Computed values

| Compound | Space group | Method | Resistivity at 300 K [μΩ cm] | experimental value |
|---|---|---|---|---|
| tetragonal Pd<sub>2</sub>BaP<sub>2</sub> | P4/mmm | DFT (r2SCAN) | 17.5 | - |
| ThCoGe3 | I4mm | DFT (r2SCAN) | 23.6 | - |
| CaNiSiN | P4/nmm | DFT (r2SCAN) | 26.7 | - |
| LiMgIrAl | R-3m | DFT (r2SCAN) | 9.1 | - |
| orthorhombic Sn<sub>2</sub>SrLi | Cmcm | DFT (PBEsol) | 33.1 | - |
| rhombohedral Ti<sub>5</sub>ON<sub>4</sub> | R-3m | DFT (r2SCAN) | 50.5 | - |
| cubic Be<sub>2</sub>PtRu | Fm-3m | DFT (PBEsol) | 8.4 | - |
| tetragonal SnZrPo | P4/nmm | DFT (r2SCAN) | 37.5 | - |
| CuBe2AlB2 | P-4m2 | DFT (r2SCAN) | 7.9 | - |
| tetragonal ZnPd<sub>5</sub>Se | P4/mmm | DFT (PBEsol) | 25.4 | - |
| C15 Laves phase Pt<sub>2</sub>Ba | - | DFT (PBEsol) | 26.0 | - |
| Sc2MgH2 | I4/mmm | DFT (r2SCAN) | 22.2 | - |
| orthorhombic PtLa | Cmcm | DFT (r2SCAN) | 18.2 | - |
| cubic SnRh<sub>2</sub>Li | Fm-3m | DFT (r2SCAN) | 3.9 | - |
| CaTaN2 | R-3m | DFT (PBEsol) | 39.9 | - |
| hexagonal BiSc<sub>2</sub>As | P6<sub>3</sub>/mmc | DFT (r2SCAN) | 28.1 | - |
| ThCo2B2 | I4/mmm | DFT (r2SCAN) | 13.1 | - |
| tetragonal Cu<sub>4</sub>KSe<sub>3</sub> | P4/mmm | DFT (r2SCAN) | 84.5 | resistivity = 180 μΩ cm (single crystal, 300 K, dc four-probe) |
| cubic Cu<sub>5</sub>Lu | - | DFT (r2SCAN) | 23.4 | - |
| tetragonal Sn<sub>3</sub>BaLi | I4mm | DFT (PBEsol) | 29.1 | - |
| KSr2Cu2I2 | P-6m2 | DFT (PBEsol) | 27.9 | - |
| fluorite-type PtAl2 | Fm-3m | DFT (r2SCAN) | 6.9 | - |
| C16 NiZr<sub>2</sub> | I4/mcm | DFT (r2SCAN) | 87.9 | - |
| trigonal AuYSiH | P-3m1 | DFT (PBEsol) | 35.2 | - |